First-principles data

Experiment gives SiO2 (P3221) at ambient pressure a volume of 12.55 Å³/atom (diffraction).
Q: What does BKS (force field) give for SiO2 (I4/mmm, tetragonal) (under 6 GPa pressure)?
A: The atomic volume is 16.9 A^3/atom.